Calculated properties

| compound | space group | case | observed | theory | remark | result |
|---|---|---|---|---|---|---|
| RuPt | P-6m2, hexagonal | +3% biaxial strain in the (11-20) plane | - | DFT-LDA | - | density of electronic states g(E) within roughly 0.2 eV on either side of the Fermi level 1.525 states/eV per atom; average v$_{F}$ 3.414 10⁵ m/s |
| Cd$_{3}$S$_{2}$Se | I4/mmm, tetragonal | - | - | DFT-LDA | doubtful | density of electronic states g(E) within roughly 0.2 eV on either side of the Fermi level 0.108 states/eV per atom |
| ScBN$_{2}$ | P4/mmm, tetragonal | at 6 GPa | - | DFT (PBE) | - | density of electronic states g(E) within roughly 0.2 eV on either side of the Fermi level 0.163 states/eV per atom; average v$_{F}$ 4.694 10⁵ m/s; Hill shear modulus 132.5 GPa; E$_{VRH}$ 332.4 GPa; c$_{11}$ 468.6 GPa; c$_{12}$ 64.30 GPa |
| Ni$_{3}$Pd | Fm-3m, cubic | - | - | r2SCAN meta-GGA | - | density of electronic states g(E) within roughly 0.2 eV on either side of the Fermi level 1.033 states/eV per atom; average v$_{F}$ 3.590 10⁵ m/s; spin polarization P close to the Fermi level -72.23 %; maximum local spin moment 0.770 μB |
| MgLiSn | F-43m, cubic | +3% uniaxial strain along [111], other dimensions held | - | SCAN | - | density of electronic states g(E) within roughly 0.2 eV on either side of the Fermi level 0.422 states/eV per atom; average v$_{F}$ 8.637 10⁵ m/s; strain energy 3.335 meV atom⁻¹; uniaxial stress (tension positive) 1.629 GPa |
| Cs | Fm-3m, cubic | - | - | r2SCAN meta-GGA | - | density of electronic states g(E) within roughly 0.2 eV on either side of the Fermi level 1.159 states/eV per atom; average v$_{F}$ 6.188 10⁵ m/s; structural energy difference ΔE relative to the bcc phase 3.26 meV atom⁻¹ |
| ScGe$_{2}$GaTe$_{5}$ | P3m1, trigonal | on the lattice of ScGe2SbTe5 | - | DFT-LDA | - | density of electronic states g(E) within roughly 0.2 eV on either side of the Fermi level 0.315 states/eV per atom |
| CdCrSe2 | R3m | +2% uniaxial strain along [11-20] | - | DFT (PBE) | - | density of electronic states g(E) within roughly 0.2 eV on either side of the Fermi level 0.525 states/eV per atom; average v$_{F}$ 3.024 10⁵ m/s; spin polarization P close to the Fermi level 100 %; maximum local spin moment 3.965 μB |
| TiMoS$_{3}$ | P2$_{1}$/m, monoclinic | -0.75% biaxial strain in the (001) plane | - | WC | - | density of electronic states g(E) within roughly 0.2 eV on either side of the Fermi level 0.367 states/eV per atom |
| GaRu3C | Pm-3m | - | - | DFT (PBE) | - | density of electronic states g(E) within roughly 0.2 eV on either side of the Fermi level 0.965 states/eV per atom; Hill shear modulus 124.5 GPa; E$_{VRH}$ 319.9 GPa; c$_{11}$ 490.2 GPa; c$_{12}$ 126.2 GPa; c$_{44}$ 96.16 GPa |
| WReS$_{3}$Se | - | two-dimensional crystal | - | MS2 | - | density of electronic states g(E) within roughly 0.2 eV on either side of the Fermi level 0.507 states/eV per atom |
| GaAlNAs | P3m1 | - | - | optB88-vdW | - | density of electronic states g(E) within roughly 0.2 eV on either side of the Fermi level 0.102 states/eV per atom |
| tetrataenite (NiFe) | - | - | NiFe (alloy, Fm-3m): ordered moment 2.6 μB (for Fe, neutron diffuse scattering) | DFT (PBEsol) | - | density of electronic states g(E) within roughly 0.2 eV on either side of the Fermi level 0.636 states/eV per atom; average v$_{F}$ 4.565 10⁵ m/s; spin polarization P close to the Fermi level -31.76 %; maximum local spin moment 2.534 μB |
| CoZrP$_{2}$ | P4/nmm, tetragonal | +3% uniaxial strain along [001] | - | DFT-LDA | - | density of electronic states g(E) within roughly 0.2 eV on either side of the Fermi level 0.603 states/eV per atom |
| NaInO$_{2}$ | P4mm, tetragonal | - | - | DFT (PBEsol) | doubtful | density of electronic states g(E) within roughly 0.2 eV on either side of the Fermi level 0.135 states/eV per atom |
| CrW$_{3}$C$_{2}$N$_{2}$ | Fmm2, orthorhombic | +2.4% biaxial strain in the (001) plane | - | r2SCAN meta-GGA | - | density of electronic states g(E) within roughly 0.2 eV on either side of the Fermi level 0.404 states/eV per atom; strain energy 30.64 meV atom⁻¹; half-trace of the in-plane stress tensor (compression negative) 19.99 GPa |
| K$_{3}$SbAs$_{2}$Cl$_{2}$ | Fmm2, orthorhombic | at 3 GPa | - | RPBE | doubtful | density of electronic states g(E) within roughly 0.2 eV on either side of the Fermi level 0.165 states/eV per atom |
| fcc Ni | - | - | ordered moment 0.6 μB (fcc, for Ni, 0 K, neutron diffraction) | r2SCAN meta-GGA | - | density of electronic states g(E) within roughly 0.2 eV on either side of the Fermi level 1.200 states/eV per atom; average v$_{F}$ 3.628 10⁵ m/s; spin polarization P close to the Fermi level -76.70 %; maximum local spin moment 0.827 μB |
| TaV$_{2}$N$_{3}$ | P-6m2, hexagonal | - | - | rSCAN | doubtful | density of electronic states g(E) within roughly 0.2 eV on either side of the Fermi level 0.095 states/eV per atom |
| Ni2Ga3 | P-3m1 | - | - | DFT (PBE) | - | density of electronic states g(E) within roughly 0.2 eV on either side of the Fermi level 0.286 states/eV per atom |
| Sb$_{2}$S$_{3}$ | Immm, orthorhombic | - | - | DFT (PBEsol) | - | density of electronic states g(E) within roughly 0.2 eV on either side of the Fermi level 0.574 states/eV per atom |
| ZnCdTe2 | P4/mmm | - | - | r2SCAN meta-GGA | - | density of electronic states g(E) within roughly 0.2 eV on either side of the Fermi level 0.420 states/eV per atom; average v$_{F}$ 4.826 10⁵ m/s |
| GaAlBi$_{2}$ | P3m1, trigonal | -4.5% uniaxial strain along [0001], other dimensions held | - | r2SCAN+D3(BJ) | - | density of electronic states g(E) within roughly 0.2 eV on either side of the Fermi level 0.030 states/eV per atom |
| PrBi$_{2}$O$_{4}$I | P4/mmm, tetragonal | at 16 GPa | - | r2SCAN meta-GGA | - | density of electronic states g(E) within roughly 0.2 eV on either side of the Fermi level 0.176 states/eV per atom; spin polarization P close to the Fermi level 86.63 %; maximum local spin moment 1.733 μB |
| Zr$_{2}$CoRuNi$_{2}$Si$_{4}$ | C222, orthorhombic | - | - | r2SCAN meta-GGA | - | density of electronic states g(E) within roughly 0.2 eV on either side of the Fermi level 0.396 states/eV per atom; spin polarization P close to the Fermi level -2.92 %; maximum local spin moment 0.922 μB |
| 1T-NiTe$_{2}$ | - | - | - | DFT-LDA | - | density of electronic states g(E) within roughly 0.2 eV on either side of the Fermi level 0.522 states/eV per atom; average v$_{F}$ 6.233 10⁵ m/s |
| AgAuBi$_{2}$ | Immm, orthorhombic | - | - | DFT (PBEsol) | - | density of electronic states g(E) within roughly 0.2 eV on either side of the Fermi level 0.475 states/eV per atom; average v$_{F}$ 7.479 10⁵ m/s |
| Au$_{3}$CuNi$_{2}$Sn$_{2}$ | Amm2, orthorhombic | - | - | DFT (PBE) | - | density of electronic states g(E) within roughly 0.2 eV on either side of the Fermi level 0.471 states/eV per atom |
| Pd$_{4}$GeSi$_{3}$ | Pm, monoclinic | +3.6% biaxial strain in the (001) plane | - | DFT (PBE) | - | density of electronic states g(E) within roughly 0.2 eV on either side of the Fermi level 0.237 states/eV per atom; strain energy 22.40 meV atom⁻¹; half-trace of the in-plane stress tensor (compression negative) 6.130 GPa |
| fcc Pt | - | at 3 GPa | Pt (Fm-3m) at ambient pressure: plasma energy 6.6 eV (300 K, infrared Drude fit) | DFT (PBE) | - | density of electronic states g(E) within roughly 0.2 eV on either side of the Fermi level 1.838 states/eV per atom; average v$_{F}$ 4.201 10⁵ m/s; directionally averaged bare plasma frequency 8.610 eV; direction-averaged ρλ 3.549 10⁻¹⁶ Ω m² |
| TiN | Fm-3m, cubic | on the lattice of HfN | - | DFT (PBE) | - | density of electronic states g(E) within roughly 0.2 eV on either side of the Fermi level 0.532 states/eV per atom; average v$_{F}$ 5.896 10⁵ m/s |
| HgPSe2 | R-3m | at 1.5 GPa | - | DFT (PBE) | - | density of electronic states g(E) within roughly 0.2 eV on either side of the Fermi level 0.483 states/eV per atom; average v$_{F}$ 6.924 10⁵ m/s |